| Formula | Space group | Case | Method | Cell volume per atom [Å^3/atom] | experimental value |
|---|---|---|---|---|---|
| Pb4SnSe2Te3 | No. 160 | pressurized to 1 GPa | HSE | 31.2 | - |
| beta-manganese pyrovanadate | - | - | HSE | 12.9 | volume = 12.85 Å³/atom (diffraction) |
| Hf2TlN | R3m | - | MACE-MPA-0 (machine-learned potential) | 17.0 | - |
| Ge5S2Se2Te | No. 160 | - | r²SCAN | 23.4 | - |
| Li4Ge2S5O | No. 8 | - | HSE | 18.1 | - |
| VNb5Sn2 | P-4m2 | - | GGA-PBEsol | 17.6 | - |
| Mn3Fe2Co2 | No. 160 | (0001) plane strained biaxially by +0.5% | MEAM (force field) | 11.8 | - |
| Pd2Ge | No. 129 | (001) plane strained biaxially by +2.4% | PET-MAD-S 1.6 (machine-learned potential) | 15.9 | - |
| Fe5CoSi2 | No. 115 | - | SevenNet-l3i5 (machine-learned potential) | 11.0 | - |
| MgZnSSe | No. 10 | pressurized to 6 GPa | HSE | 17.1 | - |
| NiRhAl4 | No. 156 | - | PET-OMat-S (machine-learned potential) | 14.4 | - |
| nitrogen dioxide (NO2) | No. 2 | pressurized to 3 GPa | r2SCAN+D3(BJ) | 11.0 | NO2 (P21/c) at ambient pressure: volume = 13.54 Å³/atom (228 K, diffraction) |
| HfPd8 | No. 139 | - | mBEEF | 15.1 | - |
| CoAgSn6 | No. 148 | - | PET-OMat-S (machine-learned potential) | 24.8 | - |
| sulfur (S) | No. 12 | pressurized to 8 GPa | r2SCAN+D3(BJ) | 18.4 | S (Fddd) at ambient pressure: volume = 25.32 Å³/atom (diffraction) |
| C20H16Br2 | No. 2 | (001) plane strained biaxially by +1.5% | rVV10 | 10.4 | unstrained C20H16Br2 (P-1): volume = 10.60 Å³/atom (133 K, diffraction) |
| Sc4N2Te3 | Pnma | -1.5% uniaxial strain along [100] | HSE | 22.4 | - |
| Ru2AgCu5 | No. 156 | - | GGA-PBEsol | 12.8 | - |
| GdMnRuGe2 | No. 119 | (001) plane strained biaxially by +1% | PET-OMat-S (machine-learned potential) | 17.8 | - |
| ScHf2TiC4 | No. 10 | - | GGA-PBEsol | 11.7 | - |
| Ag7In | No. 69 | - | r2SCAN+SOC | 17.8 | - |
| cubic cesium lead fluoride | - | - | r²SCAN | 22.6 | volume = 21.77 Å³/atom (diffraction) |
| RbKNaP | No. 186 | - | PET-MAD-S 1.6 (machine-learned potential) | 32.5 | - |
| In2Al2P3Sb | No. 8 | - | MACE-MPA-0+D3(BJ) (machine-learned potential) | 24.5 | - |